Simulation summary

Ca2ScAgS4 (P2/m), +2.4% uniaxial strain along [100], other dimensions held by DFT-r2SCAN → hole effective mass mh* harmonically averaged over directions 0.613 mₑ, energy difference ΔE with respect to the unstrained lattice 4.355 meV atom⁻¹, σ (uniaxial, tension positive) 2.841 GPa
ordered Hg0.5Cd0.5Te (R3m), on the lattice of PbCdTe2 by DFT-r2SCAN → CBM effective mass 0.09 mₑ
NiCu3Al3 (R3m) by DFT-r2SCAN → formation energy from the elements -0.18 eV/atom
B2CoNi (Pmc2_1) by DFT-PBEsol (remark: doubtful: the average over energy may be far from the value at the Fermi level itself, and can even change the other way) → density of states within about 0.2 eV of the Fermi energy 0.590 states/eV per atom
AgAlTi (P6_3/mmc) by optB88-vdW → softest optical mode frequency at q = 0 (negative if unstable) 81.07 cm-1
NiTi7 (I4/mmm) by DFT-r2SCAN → density of states within about 0.2 eV of the Fermi energy 1.411 states/eV per atom
CuC6F5 (Cmcm) by HSE06+D3 → calculated minimum direct band gap 4.300 eV, hole effective mass mh* harmonically averaged over directions 1.200 mₑ
CdTe3Zn2 (P3m1) by DFT-PBEsol → softest optical mode frequency at q = 0 (negative if unstable) 30.27 cm-1
Ga3N2P (R32) by DFT-HSE06 → CBM effective mass 0.26 mₑ
NaHSe (sodium hydrogen selenide) (P2_1/m) by BEEF-vdW → softest optical mode frequency at q = 0 (negative if unstable) 54.91 cm-1
C10H6Te2 (P-1), -2.4% biaxial strain in the (001) plane by r²SCAN+D3(BJ) → calculated band gap 1.96 eV
Nb2Se8VW (Cmmm) by DFT-PBEsol → density of states within about 0.4 eV of the Fermi energy 0.668 states/eV per atom, near-EF spin polarization 7.15 %, maximum site-projected spin moment 0.823 μB
ordered Al4.5Ga1.5N (P-3m1) by DFT-r2SCAN → volume 15.5 Å³/atom
C2H8ClNOSi (P-1) by GW (G0W0 from PBEsol) → calculated minimum direct band gap 7.945 eV
PuO (R-3m) by MACE-MPA-0 (machine-learned potential) (remark: doubtful) → isotropic shear modulus μ (Hill approximation) 66.68 GPa, polycrystalline Young's modulus (Hill) 174.0 GPa, νH 0.305, longitudinal wave speed cL in a polycrystal 4.100 km s⁻¹, polycrystalline shear wave velocity 2.172 km s⁻¹, Debye characteristic temperature from elastic data 291.3 K
As5BGa2In2 (Cm), -1% uniaxial strain along [100] by DFT-PBEsol → volume 22.4 Å³/atom
BiGeSe3 (R-3) by rev-vdW-DF2 (remark: doubtful: the gap is so narrow that the bands may be inverted) → hole effective mass mh* harmonically averaged over directions 0.252 mₑ
rock-salt zirconium nitride by DFT-HSE06 → calculated band gap 0.00 eV; vs experiment: band gap 0 eV (a metal, no gap)
C22H12S2 (P2_1), at 4 GPa by DFT (LDA) → calculated band gap 1.06 eV
Ge4Pd3Ru (Pm) by WC → calculated band gap 0.00 eV
HfY5Zn6 (Immm) by DFT-r2SCAN → density of states within about 0.4 eV of the Fermi energy 0.739 states/eV per atom
Hf2Mn (C2/m) by PET-OMat-S (machine-learned potential) → bulk modulus 122 GPa
Cd2In2O5 (R3m) by MACE-MPA-0 (machine-learned potential) → volume 15.3 Å³/atom
PbSi6CGe6 (Cm), +0.5% biaxial strain in the (001) plane by BEEF-vdW → volume 21.3 Å³/atom
Pt5Li4 (I4/mmm) by DFT (LDA) (remark: doubtful: it includes the strain energy of another functional's geometry) → formation energy from the elements -0.40 eV/atom
Ag12In3Ni (P4/mmm), +1.2% uniaxial strain along [001] by SOGGA11 → density of states within about 0.4 eV of the Fermi energy 0.379 states/eV per atom
AsBGaP (R3m) by DFT (LDA) → softest optical mode frequency at q = 0 (negative if unstable) 96.84 cm-1
Co3Ni2Pt (P2/m) by EAM (force field) → isotropic shear modulus μ (Hill approximation) 62.97 GPa, polycrystalline Young's modulus (Hill) 169.7 GPa, νH 0.348, longitudinal wave speed cL in a polycrystal 4.786 km s⁻¹, polycrystalline shear wave velocity 2.312 km s⁻¹, Debye characteristic temperature from elastic data 342.8 K
IrW5 (Cmmm) by DFT-HSE06 → formation energy from the elements 0.15 eV/atom
PtV2Ge4 (R-3m) by MACE-MPA-0 (machine-learned potential) → isotropic shear modulus μ (Hill approximation) 53.30 GPa, polycrystalline Young's modulus (Hill) 139.4 GPa, second-order elastic constant C11 154.5 GPa, second-order elastic constant C12 87.60 GPa, second-order elastic constant C13 105.4 GPa, second-order elastic constant C33 205.4 GPa
AlAuB4 (P6/mmm) by mBEEF → calculated band gap 0.00 eV
C2GaSnV4 (P-6m2) by DFT-PBEsol → volume 12.3 Å³/atom